First-principles data

[hybrid DFT (HSE06)] CS2Sc4Se [P2/m, monoclinic]: theoretical band gap = 0.00 eV
[DFT (LDA)] InAlS3 (indium aluminum sulfide) [Cmc21, orthorhombic]: min. optical phonon freq. at Γ (imag. as negative) = 43.37 cm⁻¹
[DFT (r2SCAN)] Cd3MgSeTe3 [Pm, monoclinic]: avg. distance from Te to its 4 NNs = 2.817 Å
[DFT (PBEsol)] Sc2ZrN2 (scandium zirconium nitride) [R-3m, rhombohedral] (remark: doubtful): unscreened plasma energy averaged over polarisation directions = 2.652 eV, Drude plasma energy ħω_p along the c axis = 1.789 eV
[DFT (PBEsol)] NbOsBi intermetallic [F-43m, cubic] (remark: doubtful): static k value = 41.6
[WC] LaNiAl [P-62m]: theoretical band gap = 0.00 eV [experiment: LaNiAl (phase not stated): band gap = 0 eV (a metal, no gap)]
[MACE-MPA-0 (machine-learned potential)] WNb2 intermetallic [P-1, triclinic], in the unit cell of WMo2: min. optical phonon freq. at Γ (imag. as negative) = 130.4 cm⁻¹
[DFT (LDA)] AgGaCl3Br [P1]: theoretical minimum vertical band gap = 2.892 eV
[DFT (PBEsol)] ordered ZnTe0.25Se0.75 [Pm-3m, cubic]: enthalpy of formation = -0.31 eV atom⁻¹
[DFT (PBEsol)] Ag5Al intermetallic [P4/mmm, tetragonal], 3 GPa: N(E) within ~0.2 eV of E_F = 0.282 states/eV per atom
[PET-OMAD-S (machine-learned potential)] In6GaSbAs6 [R3m] (remark: without LO-TO splitting): highest phonon wavenumber at q = 0 (without LO–TO splitting) = 241 cm⁻¹
[DFT (PBEsol)] hexagonal close-packed lithium metal (remark: doubtful): polycrystalline transverse sound velocity = 2.872 km s⁻¹, elastic Debye temperature θ_D = 353.4 K [experiment: Debye temperature = 355 K (hcp, calorimetric); Li (Im-3m): transverse speed of sound = 2.29 km/s (polycrystal, 295 K, ultrasonic pulse-echo)]
[PET-MAD-S 1.6+D3(BJ) (machine-learned potential)] wurtzite CdS [P63mc]: κ_l,avg (300 K) = 11.24 W/(m·K), in-plane (⊥ c) lattice thermal conductivity at 300 K = 10.84 W/(m·K), c-axis component of the lattice thermal conductivity tensor at 300 K = 12.04 W/(m·K), average κ_L at 300 K (isotopically pure) = 11.76 W/(m·K) [experiment: thermal conductivity = 20 W/(m K) (283 K, handbook value), thermal conductivity = 14 W/(m K) (greenockite, in the basal plane), thermal conductivity = 16 W/(m K) (greenockite, along c)]
[HSE12s] MgAl2O4 spinel [Fd-3m]: theoretical minimum vertical band gap = 7.607 eV
[hybrid DFT (HSE06)] AlNb2Mo3 intermetallic [Cmmm, orthorhombic]: average volume per atom = 16.0 Å3/atom
[MACE-MPA-0 (machine-learned potential)] HfAuPtZn intermetallic [F-43m, cubic]: min. optical phonon freq. at Γ (imag. as negative) = 60.48 cm⁻¹
[HISS] AuSn2Bi intermetallic [C2/m, monoclinic]: average volume per atom = 26.4 Å3/atom
[MS2] A15 Nb3Si, (001) plane strained biaxially by +2%: N(E) within ~0.2 eV of E_F = 1.282 states/eV per atom
[DFT (PBEsol)] AsCdMn2N [Cmcm, orthorhombic]: min. optical phonon freq. at Γ (imag. as negative) = 39.83 cm⁻¹
[hybrid DFT (HSE06)] FeCo3Pt2 intermetallic [P2/m, monoclinic] (remark: doubtful): enthalpy of formation = -0.44 eV atom⁻¹
[GFN1-xTB (tight binding)] Si4GeSn3 [Pmm2], +1.6% biaxial strain in the (010) plane (remark: without LO-TO splitting): highest phonon wavenumber at q = 0 (without LO–TO splitting) = 466 cm⁻¹
[hybrid DFT (HSE06)] ordered PbSe0.8Te0.2 [R-3m, rhombohedral], 6 GPa: theoretical band gap = 0.47 eV
[hybrid DFT (HSE06)] CsGaHP [P3m1, trigonal]: theoretical band gap = 2.29 eV
[hybrid DFT (HSE06)] CdPb3S2Se2 [R3m, rhombohedral], uniaxial [11-20] strain of -1.5% (remark: without LO-TO splitting): highest phonon wavenumber at q = 0 (without LO–TO splitting) = 237 cm⁻¹